* AlB4NP4 (R3m, rhombohedral): MACE-MPA-0 (machine-learned potential) G_H 45.57 GPa, VRH Young's modulus 124.0 GPa, elastic stiffness c11 200.1 GPa, elastic stiffness c12 101.7 GPa, elastic stiffness c13 125.4 GPa, elastic stiffness c33 254.2 GPa
* Ga2Se2Te (I4_1md, tetragonal), (001) plane strained biaxially by +0.75%: MACE-MPA-0 (machine-learned potential) volume per atom 30.3 Å^3/atom; vs measured: unstrained Ga2Se2Te (I41md): volume = 28.26 Å³/atom (diffraction)
* Y6AsP4Bi (C2/m), +1.6% uniaxial strain along [001], other dimensions held: r2SCAN density of electronic states g(E) within roughly 0.4 eV on either side of the Fermi level 0.104 states/eV per atom, strain-induced change in total energy 2.836 meV/atom, uniaxial stress σ (positive in tension) 2.338 GPa
* CdCu (P4/mmm, tetragonal): PBEsol volume per atom 15.4 Å^3/atom
* Ta2CrRu (Fm-3m): r²SCAN+SOC density of electronic states g(E) within roughly 0.2 eV on either side of the Fermi level 0.233 states/eV per atom
* TaNbC2 (C2/m): r2SCAN density of electronic states g(E) within roughly 0.2 eV on either side of the Fermi level 0.412 states/eV per atom
* C10H4Br2N4S4 (P21/c), at 3 GPa: rVV10 volume per atom 13.1 Å^3/atom; vs measured: C10H4Br2N4S4 (P21/c) at ambient pressure: volume = 15.41 Å³/atom (296 K, diffraction)
* Al2GeSe (I-42d, tetragonal), under biaxial strain of -2.4% in the (001) plane, other dimensions fixed: HSE06 calculated minimum vertical band gap 1.994 eV, harmonic average of the effective mass of holes over crystal directions 0.459 mₑ, strain-induced change in total energy 13.18 meV/atom, mean in-plane stress σ_∥ (positive = tensile) -3.738 GPa